| Compound | Space group | System | lab value | Method | Remark | Result |
|---|---|---|---|---|---|---|
| AlAs | - | (110) slab, ~14 Å thick, outermost As replaced by Sb | - | revTPSS | - | electron affinity χ 4.46 eV |
| Nb4C3N2 | C2/m | - | - | PBE | - | average DOS within approximately ±0.4 eV of the Fermi level 0.229 states/eV per atom |
| Cd2SeTe | P-4m2, #115 | - | - | HSE06@PBE | - | computed largest gap near E_F 1.206 eV; computed HOMO-LUMO energy gap ΔE_HL 1.206 eV |
| MoV3Ti4N4 | Pmm2, #25 | - | - | AM05 | - | average DOS within approximately ±0.4 eV of the Fermi level 0.693 states/eV per atom |
| GaBP2 | P3m1, #156 | - | - | PBEsol | - | cell volume per atom 15.6 Å³/atom |
| Ni2FeO4 | Fd-3m, #227 | - | - | PET-OMat-S (machine-learned potential) | - | cell volume per atom 10.5 Å³/atom |
| PdNiSi2 | P21/m | (001) surface, 5.8 Å film | - | PBEsol | - | surface formation energy 1.91 J/m² |
| HgCdS2(11-20) slab | R3m, #160 | 4.2 Å thick | - | PBE0@PBE | - | valence band maximum below the vacuum level 6.79 eV |
| Ta2O5 | Pbam, #55 | - | Ta2O5 (phase not stated): formation enthalpy -488.8 kcal/mol (298 K, combustion calorimetry) | MACE-MPA-0 (machine-learned potential) | - | ΔH_f -2.96 eV atom⁻¹ |
| orthorhombic MgSiN2 | Pna21 | (010) surface, 6.5 Å film | - | HSE06@PBE | - | electron affinity χ 2.43 eV |
| Pb6S5Se(100) slab | C2/m, #12 | 6.3 Å thick | - | PBEsol | - | average nearest-neighbour interatomic distance 2.857 Å; distance between the top and bottom atomic planes of the slab 4.013 Å; minimum nearest-neighbour distance 2.837 Å |
| SnSi3O8 | Immm, #71 | neutral antisite Sn on the Si sublattice (SnSi) (4-fold site), vs. pure elements, 36 atoms/cell | - | PBE | - | E_f 3.83 eV |
| MoW3O12 | P4mm, #99 | neutral antisite Mo on the W sublattice (MoW) (site 1 of 3), simulation box of 32 atoms | - | HSE06@PBE | - | computed largest gap near E_F 1.797 eV; computed HOMO-LUMO energy gap ΔE_HL 1.797 eV |
| AlGa5P3As3 | Pm, #6 | - | - | PBE | doubtful | conduction-band effective mass 0.32 m₀ |
| epsilon-Sn2Au(100) slab | - | 10.4 Å thick | - | LDA | - | electron work function 4.40 eV |
| B2 RuAl | Pm-3m | - | a = 2.992 Å (diffraction) | r2SCAN | - | a-axis length 2.982 Å |
| GeO2 | - | (001) film, about 9 Å thick | - | PBEsol | - | electron affinity χ 6.22 eV |
| AgLi | P6_3/mmc, #194 | - | - | PBEsol | doubtful: it includes the strain energy of another functional's geometry | ΔH_f -0.13 eV atom⁻¹ |
| Ti2FeS4(110) slab | C2/m, #12 | 9.5 Å thick | - | r2SCAN | doubtful | electron work function 4.76 eV |
| Co2AgNaO4(010) slab | C2/m, #12 | 5.7 Å thick | - | HSE06 | doubtful: the step to a band edge, which was taken from another method's bands, may not hold here | electron affinity χ 2.68 eV |
| rock salt BaSe(110) slab | - | 4.7 Å thick | BaSe (cubic, Fm-3m): ionisation energy 4.7 eV (298 K, photoelectric threshold) | HSE06@PBE | - | valence band maximum below the vacuum level 4.86 eV |
| CoCu2 | C2/m | (100) surface, 12.2 Å film | - | PBE | - | electron work function 4.91 eV |
| PtCoGeSi | P2_1, #4 | - | - | LDA | doubtful: it includes the strain energy of another functional's geometry | ΔH_f -0.36 eV atom⁻¹ |
| SnSSe | P6_3mc, #186 | - | SnSSe (alloy, P-3m1): band gap 1.59 eV (nanostructure, diffuse reflectance) | LDA (VWN) | - | computed E_g 0.61 eV |
| AlGa5P3N3 | Cm, #8 | - | - | SevenNet-l3i5 (machine-learned potential) | - | Hill-averaged shear modulus G_H 37.49 GPa; modulus of elasticity (Hill average) 97.87 GPa; maximum zone-centre vibrational frequency of the computational cell 476.4 cm-1; energy of mixing ΔE_mix (reference states: Ga5AlN6 and Ga5AlP6, both in space group Cm) 238.0 meV/atom; Hill-averaged Poisson ratio 0.305; estimated Vickers hardness (empirical correlation) 5.661 GPa |
| rock salt NaBr | - | - | volume 26.64 Å³/atom (diffraction) | PBE+D4 | - | cell volume per atom 26.2 Å³/atom |
| AlRu2Ti | P4/mmm, #123 | - | - | r2SCAN | - | average DOS within approximately ±0.2 eV of the Fermi level 0.586 states/eV per atom; average v_F 4.015 10⁵ m/s |
| rutile-type VF2(001) slab | - | 8.1 Å thick | - | HSE06 | - | largest local magnetic moment (spin contribution) 2.731 μ_B |
| montroydite (HgO) | - | N dopant on an O site (NO), on 1 of 16 sublattice sites | - | LDA | doubtful: it includes the strain energy of another functional's geometry | substitution energy 3.44 eV |
| Cd4CaSrSb4 | C2/m, #12 | - | - | r2SCAN | - | cell volume per atom 29.9 Å³/atom |
| SnTiCaSrO6 | Pmmm, #47 | - | - | r2SCAN | - | ΔH_f -2.93 eV atom⁻¹ |
| ZrC | - | (110) slab, ≈8-Å-thick layer | - | PBEsol | - | average DOS within approximately ±0.2 eV of the Fermi level 0.472 states/eV per atom |